First-principles data

Zr3GeO8 [I-42m, no. 121] by HSE06 -> calculated direct band gap 5.93 eV, calculated band gap with SOC 5.72 eV
scheelite-type WBaO4 [I41/a, no. 88] by HSE06 -> calculated direct band gap 6.47 eV, calculated band gap with SOC 6.37 eV, mass density 6.29 g/cm^3, energy relative to competing phases -113 meV per atom; vs observed: density = 6.35 g/cm³ (tetragonal)
PdMgCsF5 [Imma, no. 74] by HSE06 -> calculated direct band gap 3.04 eV
Na2CrF4 [P21/c] by HSE06 -> calculated direct band gap 3.82 eV, mass density 3.16 g/cm^3, energy relative to competing phases 27 meV per atom
V2Ga4O9 [P-3c1, no. 165] by HSE06 -> calculated direct band gap 2.49 eV, calculated band gap with SOC 2.49 eV
Cu3VSe4 [P-43m] by HSE06 -> calculated direct band gap 2.00 eV
CdSb2 [I4122, no. 98] by HSE06 -> calculated direct band gap 0.75 eV
Ac2O3 [P-3m1, no. 164] by HSE06 -> calculated direct band gap 5.21 eV, calculated band gap with SOC 4.80 eV
Zr7Sr2O16 [R-3, no. 148] by HSE06 -> calculated direct band gap 5.85 eV, calculated band gap with SOC 5.68 eV
NiTeO3 [Pnma] by r²SCAN+U -> calculated direct band gap 2.93 eV, calculated band gap with SOC 2.86 eV
AgGd2KS4 [Cmcm, no. 63] by HSE06 -> calculated direct band gap 2.35 eV
Ag2SrGeSe4 [I222, no. 23] by HSE06 -> calculated direct band gap 0.76 eV
BaW2O4(PO4)2 [P21/c] by HSE06 -> calculated direct band gap 5.39 eV, calculated band gap with SOC 5.28 eV
inverse spinel NiFe2O4 [Imma] by HSE06 -> calculated direct band gap 3.02 eV
chalcopyrite CuGaTe2 [I-42d] by HSE06 -> calculated direct band gap 1.39 eV; vs observed: band gap = 1.23 eV (chalcopyrite)
Ga2SrP2 [R-3m, no. 166] by HSE06 -> calculated direct band gap 0.94 eV, calculated band gap with SOC 0.63 eV
Ba3Ti2O7 [I4/mmm] by HSE06 -> calculated direct band gap 3.42 eV
NaNbO2 [P63/mmc] by HSE06 -> calculated direct band gap 2.42 eV, calculated band gap with SOC 2.29 eV
YLiSe2 [R-3m, no. 166] by HSE06 -> calculated direct band gap 3.65 eV
VIrO5 [C2/c, no. 15] by HSE06 -> calculated direct band gap 1.33 eV
ordered Ge0.25Si0.75O2 [P3221, no. 154] by HSE06 -> calculated direct band gap 7.03 eV
Ca3SnTe4 [R-3m] by HSE06 -> calculated direct band gap 1.92 eV, mass density 4.77 g/cm^3, energy relative to competing phases 24 meV per atom
In2BaTe4 [Cccm, no. 66] by r2SCAN -> calculated direct band gap 1.45 eV
Ga2PbO5 [Cmcm, no. 63] by r²SCANh -> calculated direct band gap 2.41 eV, mass density 7.19 g/cm^3, energy relative to competing phases 95 meV per atom
NaNb3O8 [Ibam] by HSE06 -> calculated direct band gap 3.85 eV
In3GaO6 [R-3] by HSE06 -> calculated direct band gap 3.07 eV
MgB2O4 [C2/c, no. 15] by HSE06 -> calculated direct band gap 9.17 eV
perovskite MgGeO3 [Pnma] by HSE06 -> calculated direct band gap 5.08 eV, calculated band gap with SOC 5.08 eV, mass density 5.28 g/cm^3, energy relative to competing phases 110 meV per atom; vs observed: MgGeO3 (Pbca): optical gap = 5.68 eV (polycrystal, 295 K, diffuse reflectance); MgGeO3 (ilmenite, R-3): density = 4.97 g/cm³
CuZn2AlTe4 [I-42m] by HSE06 -> calculated direct band gap 2.19 eV
Cs3BS3 [P21/c] by HSE06 -> calculated direct band gap 3.54 eV, calculated band gap with SOC 3.53 eV
CoNbO4 [C2/m] by HSE06 -> calculated direct band gap 3.36 eV, calculated band gap with SOC 3.37 eV
Ag2In2SeS3 [C2] by HSE06 -> calculated direct band gap 1.38 eV, mass density 5.03 g/cm^3, energy relative to competing phases 3 meV per atom